Computed values

HfSiC2 (P3m1), -2.4% uniaxial strain along [1-100]
functional: SevenNet-0 (machine-learned potential)
volume: 12.8 Å³/atom

anduoite (ruthenium diarsenide)
functional: PET-MAD-S 1.6 (machine-learned potential)
volume: 16.9 Å³/atom
experiment: volume 16.61 Å³/atom (diffraction)

AlCu (P-6m2)
functional: DFT (PBEsol)
volume: 13.2 Å³/atom
experiment: AlCu (C2/m): volume 14.03 Å³/atom (diffraction)

D022 TiAl3 (I4/mmm), +1.5% biaxial strain in the (001) plane
functional: EAM (force field)
remark: doubtful: it relaxed to a cell whose proportions differ from the given one's by over 8%
volume: 16.9 Å³/atom

nickeline (nickel monoarsenide)
functional: DFT (PBE)
volume: 14.5 Å³/atom
experiment: volume 14.07 Å³/atom (diffraction)

B2NAs (P-4m2), +2% biaxial strain in the (001) plane
functional: r2SCAN meta-GGA
volume: 9.9 Å³/atom

CuAu-type GaInP2, ε_biax = +1.5% in the (001) plane
functional: GFN1-xTB (tight binding)
volume: 24.4 Å³/atom

Au2Lu (I4/mmm, #139)
functional: DFT-LDA
volume: 18.8 Å³/atom